Simulation summary

1. CuSc3S3Te2 in P-62m, No. 189: PET-OMAD-S (machine-learned potential) cell volume per atom 31.9 Å3/atom
2. GaZn4CdOs2 in R-3m, No. 166: PBE cell volume per atom 15.1 Å3/atom
3. IrRuGeSi in P4mm, No. 99, (001) plane strained biaxially by -1%: optB88-vdW cell volume per atom 14.0 Å3/atom
4. Mn3Co3Sn2 in P-4m2, -1.6% biaxial strain in the (001) plane: MACE-MPA-0 (machine-learned potential) cell volume per atom 13.8 Å3/atom
5. CuO (cupric oxide) in P4_2/mmc, No. 131, uniaxially strained by +2% along [100]: PBE cell volume per atom 11.4 Å3/atom; vs expt.: unstrained CuO (C2/c): volume = 9.85 Å³/atom (diffraction)
6. BaHfSi3O9 in P-6c2, +0.8% biaxial strain in the (0001) plane: PET-MAD-S 1.6 (machine-learned potential) cell volume per atom 14.3 Å3/atom; vs expt.: unstrained BaHfSi3O9 (P-6c2): volume = 14.20 Å³/atom (diffraction)
7. ordered Mg0.2Zn0.8O in R3m, No. 160: PBEsol cell volume per atom 11.8 Å3/atom
8. Se3Cl2 in P2_1/c, No. 14, uniaxially strained by +1.2% along [100]: PET-MAD-S 1.6+D3(BJ) (machine-learned potential) cell volume per atom 26.4 Å3/atom
9. NiFe4 in Fmmm, No. 69: EAM (force field) cell volume per atom 11.7 Å3/atom
10. In4NP2As in Amm2, at 8 GPa: PET-OMAD-S (machine-learned potential) cell volume per atom 21.3 Å3/atom
11. MoHfN2 in P-3m1, No. 164, uniaxially strained by +1.5% along [1-100]: PET-OMAD-S (machine-learned potential) cell volume per atom 10.8 Å3/atom
12. CuTlO2 in P4/mmm, at 12 GPa, started as P4mm: PBE cell volume per atom 12.2 Å3/atom
13. Hf2CO2 in I-4m2, No. 119, under an applied pressure of 3 GPa: LAK cell volume per atom 14.2 Å3/atom
14. SnO (tin monoxide) in Cmce, No. 64: rev-vdW-DF2 cell volume per atom 18.0 Å3/atom; vs expt.: SnO (P4/nmm): volume = 18.13 Å³/atom (296 K, diffraction)
15. WHfLi2O6 in R3, No. 146: PBE cell volume per atom 10.9 Å3/atom
16. ordered Cd0.2Zn0.8Te in I-4m2, No. 119, under an applied pressure of 4 GPa: PET-OMat-S (machine-learned potential) cell volume per atom 28.4 Å3/atom
17. Heusler SnRh2Mn in Fm-3m, No. 225: r2SCAN+rVV10 cell volume per atom 15.1 Å3/atom; vs expt.: volume = 15.20 Å³/atom (diffraction)
18. V2WNbO8 in Cmm2, No. 35, (100) plane strained biaxially by -1.2%: PBEsol cell volume per atom 10.4 Å3/atom
19. Na3As-type rubidium antimonide, uniaxially strained by -4.5% along [1-100]: PBE cell volume per atom 49.8 Å3/atom
20. ordered HgSe0.8Te0.2 in I-4m2, No. 119, uniaxially strained by +1.5% along [100]: Stillinger-Weber (force field) cell volume per atom 29.3 Å3/atom
21. MgBrI in P3m1, No. 156, uniaxially strained by -0.8% along [11-20]: LDA cell volume per atom 28.4 Å3/atom
22. WMo2N3 in C2/m, C2/m order with 50% unlike pairs: PBEsol cell volume per atom 9.9 Å3/atom
23. In3PAsSb in Imm2, No. 44, (100) plane strained biaxially by +0.75%: PBE cell volume per atom 31.0 Å3/atom
24. ordered NaCl0.5Br0.5 in Amm2, No. 38: PET-OMAD-S (machine-learned potential) cell volume per atom 25.8 Å3/atom
25. B20 cobalt monogermanide in P2_13, No. 198: PBE cell volume per atom 12.4 Å3/atom
26. ordered TiGe0.5Si1.5 in C222, No. 21, uniaxially strained by -1.2% along [001]: PBE cell volume per atom 14.5 Å3/atom
27. zinc-blende CdSe in F-43m: PET-OMAD-S (machine-learned potential) cell volume per atom 28.1 Å3/atom; vs expt.: CdSe (P63mc): volume = 28.05 Å³/atom (diffraction)
28. Ga7AlAs8 in Pm: r2SCAN cell volume per atom 22.8 Å3/atom
29. ordered TiGe0.25Si1.75 in C2, No. 5: PBE cell volume per atom 14.4 Å3/atom
30. beta′-RuNb, uniaxially strained by +1.2% along [110]: PBE cell volume per atom 16.0 Å3/atom; vs expt.: unstrained RuNb (P4/mmm): volume = 15.88 Å³/atom (diffraction)
31. ordered Ta0.5Nb0.5Ru3 in P4/mmm, No. 123, uniaxially strained by -0.75% along [100]: PET-OMat-S (machine-learned potential) cell volume per atom 14.8 Å3/atom
32. Sc2AlInN4 in Cm: PBEsol cell volume per atom 10.8 Å3/atom